Zn₄Mg₃O₇ in R3m, under biaxial strain of +3% in the (0001) plane by rigid-ion Morse (force field) => mean atomic volume 12 Å^3/atom
Dy₂AsO₂ in I4/mmm by HSE06 => total magnetic moment per atom 2.0 μB/atom
Ga₂CdNb in P4/mmm by HSE06 (remark: without LO-TO splitting) => ω_max(Γ) 210 cm^-1
AlNb₂SiGe in Imm2 by HSE06 => Debye temperature from elastic wave velocities 493.2 K
scheelite ZrGeO₄, pressurized to 15 GPa by PBEsol => mean atomic volume 10 Å^3/atom; vs experimental value: ZrGeO4 (I41/a) at ambient pressure: volume = 10.41 Å³/atom (diffraction)
Pb7S2Se3Te2 in R3m by HSE12s => me* 0.49 m_0
Mn₂SrC₂ in I4/mmm by optB88-vdW (remark: doubtful: it relaxed to a cell whose proportions differ from the given one's by over 8%) => electronic DOS in a window of about ±0.2 eV centered on the Fermi energy 0.685 states/eV per atom, DOS spin polarization near EF -20.31 %, highest spin moment of any atom 0.943 μB
Al₅GaPAs₅ in P3m1, under biaxial strain of +1.2% in the (0001) plane by r2SCAN => E(ε) − E(0) 3.580 meV per atom, average in-plane normal stress (+ tensile, − compressive) 2.087 GPa
rock-salt ZrN in Fm-3m, -1.5% biaxial strain in the (111) plane by PET-OMat-S (machine-learned potential) => mean atomic volume 12 Å^3/atom; vs experimental value: unstrained ZrN (Fm-3m): volume = 11.99 Å³/atom (diffraction)
Pd₂RbK₃H₄ in Amm2 by PBEsol => E_form -0.2 eV/atom
WZr₂Ge₂Si₄ in C222 by r2SCAN => electronic DOS in a window of about ±0.2 eV centered on the Fermi energy 0.237 states/eV per atom
CaCsSbCl₆ in P312 by PBEsol => mean atomic volume 36 Å^3/atom